Simulation summary

[GGA-PBEsol] tetragonal Hf2O7Ra2Sr in I4/mmm, tetragonal (remark: without LO-TO splitting): maximum zone-center phonon frequency (no LO-TO splitting) = 737 cm⁻¹
[GGA-PBEsol] tetragonal MoO4Zn in I41/a, tetragonal, at 12 gigapascals (remark: without LO-TO splitting): maximum zone-center phonon frequency (no LO-TO splitting) = 856 cm⁻¹; vs measured: MoO4Zn (P2/c) at ambient pressure: highest zone-centre phonon 878 cm⁻¹ (powder, FT-Raman)
[r2SCAN+D3(BJ)-ATM] K3Mg2F7 in I4/mmm (remark: without LO-TO splitting): maximum zone-center phonon frequency (no LO-TO splitting) = 496 cm⁻¹
[PET-MAD-S 1.6 (machine-learned potential)] tetragonal AgCuS4Tl2 in I-42m, tetragonal (remark: without LO-TO splitting): maximum zone-center phonon frequency (no LO-TO splitting) = 290 cm⁻¹